DFT results

PET-MAD-S 1.6+D3(BJ) (machine-learned potential) predicts that Ga$_5$P$_2$As$_2$Sb (No. 160) has a G$_{Hill}$ of 40.52 GPa, a Young's modulus E in the Hill approximation of 101.2 GPa, an elastic stiffness constant C$_{11}$ of 125.7 GPa, an elastic stiffness constant C$_{12}$ of 38.98 GPa, an elastic stiffness constant C$_{13}$ of 32.74 GPa and an elastic stiffness constant C$_{33}$ of 142.6 GPa.

DFT-PBEsol gives GeSi$_4$C (No. 156) an incompressibility of 97 GPa.

revPBE+D3(BJ) predicts that the (100) facet of beta-NaFeO2-type zinc germanium dinitride (film thickness 5.4 Å) has an electron affinity of 4.0 eV.

DFT-PBEsol predicts that Al$_2$NiNb (No. 119) (remark: without LO-TO splitting) has a highest Γ-point phonon frequency of 373 cm⁻¹.

DFT (LDA) gives the (11-20) surface of KCaCO3F (P-6m2) (12.9 Å film) an ionization energy of 5.8 eV.

DFT (r2SCAN) predicts that Cr on the Mo site (CrMo) in RuMo (No. 187) (substitution level 1/18) has an electronic DOS in a window of about ±0.4 eV centered on the Fermi energy of 0.913 states/eV per atom.

PBE+D3 gives a neutral Ga vacancy (site 3 of 3) in In2Ga3AlP6 (P1) (24-atom cell) (remark: doubtful) a total spin magnetic moment of the cell of 0.217 μ_B and a maximum atom-resolved spin moment of 0.117 μ_B.

DFT-PBE predicts that ordered ZrAs$_{1.5}$P$_{0.5}$ (No. 6) has a lattice parameter along the a axis of 6.770 Å, a lattice constant b of 3.669 Å and a c lattice constant of 9.045 Å.

DFT-PBE gives Cl on the Se site (ClSe) in pyrite-type cobalt diselenide (dopant: Cl, 6.25%) a lattice parameter along the a axis of 5.850 Å, a ⟨d⟩ from the doped site to its 4 NNs of 2.550 Å and a relative change in volume per atom of 0.154 %.

DFT (r2SCAN) gives the (10-10) surface of alpha-Ta2C (P-3m1) (8.0 Å film) an E$_{vac}$ − E$_F$ of 3.7 eV.

HSEsol gives the (11-20) surface of Ba2OS (R-3m) (6.2 Å film) a calculated E$_g$ (direct) of 2.596 eV.

vdW-DF-cx gives a sheet of 2H-molybdenum(IV) telluride (No. 194) (1L) an electron affinity of 3.8 eV. Experiment gives MoTe2 (P63/mmc) an electron affinity of 4.14 eV (film, 5.6 nm, UPS valence edge combined with the Tauc gap).

DFT-PBE gives Ge on the Al site (GeAl) (next to 5 Al and 6 Cu) in CuAl (No. 2) (substitution level 1/15) (remark: doubtful: it includes the strain energy of another functional's geometry) a substitutional energy of 0.8 eV.

DFT-PBEsol gives the (010) surface of Ti2SnGeO8 (Immm) (9.8 Å film) an electron affinity of 6.4 eV.

PET-MAD-S 1.6 (machine-learned potential) gives the (010) facet of SnAl$_2$CdSb$_4$ (No. 8) (film thickness 4.5 Å) an E$_{surf}$ of 0.5 J/m2.

DFT-PBEsol gives In$_2$SbBi (No. 160) (biaxial ε$_∥$ = +0.8% in (0001) ∥ {111}_cubic) a lattice parameter along the a axis of 4.720 Å and a c lattice constant of 22.79 Å.